Computed values

Crystal	Symmetry	Case	Method	Mean atomic volume [Å³ per atom]	experiment
rhombohedral Li$_2$NbOsO$_6$	#146	(0001) in-plane biaxial strain of -1.2%	SevenNet-0 (machine-learned potential)	10.6	-
hcp Ru	P63/mmc	at 2 GPa	PBEsol	13.2	Ru (P63/mmc) at ambient pressure: volume = 13.57 Å³/atom (diffraction)
orthorhombic ordered Ge$_{0.25}$Si$_{0.75}$	#51	-	GFN1-xTB (tight binding)	22.5	-
RhAl3	Pm-3m	-1% uniaxial strain along [111]	rev-vdW-DF2	14.5	-